Mg2PCl (R-3m) by r2SCAN+rVV10 -> D_calc 2.40 g/cm^3, energy relative to competing phases 114 meV atom⁻¹, cohesion energy 3.35 eV/atom
potassium palladium platinum oxide K₂PdPt₃O₆ (R3̄m, #166) by HSE06 hybrid DFT -> calculated Eg^dir 1.13 eV
ZrPt (Cmcm) by r2SCAN meta-GGA -> average volume per atom 19.1 Å3/atom [experimental value: ZrPt (Pm-3m): volume = 18.13 Å³/atom (diffraction)]
CoBr2 (Pnnm) by r2SCAN+U+rVV10 -> D_calc 5.07 g/cm^3, energy relative to competing phases 61 meV atom⁻¹ [experimental value: CoBr2 (hexagonal, P-3m1): density = 4.91 g/cm³ (298 K)]
Fe3NiP2 (Pmn21) by DFT (PBE) -> formation energy per atom -0.50 eV/atom
thallium vanadium selenide Tl₃VSe₄ (I4̄3m, #217) by r2SCAN+rVV10 -> formation energy per atom -0.63 eV/atom
sodium lutetium bismuth sulfide Na₂LuBiS₄ (I4̄m2, #119) by r2SCAN+rVV10 -> formation energy per atom -1.47 eV/atom
plutonium boride PuB₆ (Pm3̄m, #221) by DFT (PBE) -> net magnetization 0.00 Bohr magnetons per atom
lithium gold fluoride LiAuF₆ (R3̄, #148) by r2SCAN+rVV10 -> bulk elastic modulus 33 GPa
CrCl₂F (Immm, #71) by r2SCAN+U -> site magnetic moment (max.) 2.42 μ_B, magnetic polarization J 0.00 T, energy advantage of parallel spin alignment over the best alternative arrangement -20 meV per magnetic atom
thallium lutetium selenide TlLuSe₂ (Fd3̄m, #227) by r2SCAN+rVV10 -> net magnetization 0.00 Bohr magnetons per atom
sodium holmium scandium oxide Na₂HoScO₄ (P2/m, #10) by optB86b-vdW -> formation energy per atom -3.00 eV/atom
barium nickel rhodium oxide Ba₂NiRhO₆ (Fm3̄m, #225) by HSE06 hybrid DFT -> average volume per atom 12.8 Å3/atom
GaN₂Cl₃ (P6₃mc, #186) by r2SCAN+D4 -> average volume per atom 25.8 Å3/atom
CaSiP₂ (I4̄2d, #122) by r2SCAN+rVV10 -> formation energy per atom -0.80 eV/atom
Gd₆PdGaAl intermetallic (Immm, #71) by r2SCAN meta-GGA -> D_calc 7.77 g/cm^3, cohesion energy 4.24 eV/atom, density of states at the Fermi level 0.784 per eV per atom
cesium hafnium oxide Cs₂Hf₄O₉ (C2/m, #12), compare: mixture by PBEsol against the same mixture -> ΔE vs. competing-phase mixture (PBEsol) 43 meV atom⁻¹
potassium cobalt palladium fluoride K₂CoPdF₆ (P1̄, #2) by r2SCAN+U -> site magnetic moment (max.) 2.57 μ_B, magnetic polarization J 0.08 T, energy advantage of parallel spin alignment over the best alternative arrangement -134 meV per magnetic atom
TiPd₂Zn intermetallic (P6₃/mmc, #194) by r2SCAN meta-GGA -> average volume per atom 15.7 Å3/atom
GdCo₂Be₂ intermetallic (I4/mmm, #139) by r2SCAN meta-GGA -> average volume per atom 13.5 Å3/atom
tin chloride SnCl₂ (Amm2, #38) by optB86b-vdW -> D_calc 4.11 g/cm^3 [experimental value: SnCl2 (phase not stated): density = 3.95 g/cm³ (orthorhombic)]
strontium niobium oxide SrNb₃O₆ (Immm, #71) by r2SCAN meta-GGA -> formation energy per atom -2.84 eV/atom
thulium scandium sulfide Tm₃Sc₃S₈ (R3̄m, #166) by DFT (PBE) (remark: 4f moments left out) -> net magnetization 0.00 Bohr magnetons per atom
thallium lead telluride Tl₂PbTe₂ (R3̄m, #166) by r2SCAN+rVV10 -> average volume per atom 34.5 Å3/atom
yttrium titanium selenide YTi₃Se (P4/nmm, #129) by optB86b-vdW -> average volume per atom 18.7 Å3/atom
rubidium lead chloride RbPbCl₃ (P6₃, #173) by r2SCAN+rVV10 -> net magnetization 0.00 Bohr magnetons per atom
aluminum chromium tungsten oxide AlCrWO₆ (P4₂nm, #102) by r2SCAN+U -> average volume per atom 10.0 Å3/atom
titanium bromide Ti₃Br₈ (C2, #5) by r2SCAN+rVV10 -> net magnetization 0.00 Bohr magnetons per atom
hexagonal BaZrSe₃ (P6₃/mmc, #194) by r2SCAN+rVV10 -> D_calc 5.46 g/cm^3, energy relative to competing phases 76 meV atom⁻¹, cohesion energy 5.15 eV/atom, density of states at the Fermi level 0.04 per eV per atom
Cu2MnSn (Fm-3m) by DFT (PBE) -> D_calc 8.23 g/cm^3, energy relative to competing phases 113 meV atom⁻¹, cohesion energy 3.42 eV/atom, density of states at the Fermi level 0.36 per eV per atom
ScMn₂Ga intermetallic (Pmmn, #59) by r2SCAN meta-GGA -> net magnetization 0.00 Bohr magnetons per atom
thallium vanadium iodide TlVI₃ (P6₃/mmc, #194) by r2SCAN+U+rVV10 -> formation energy per atom -0.69 eV/atom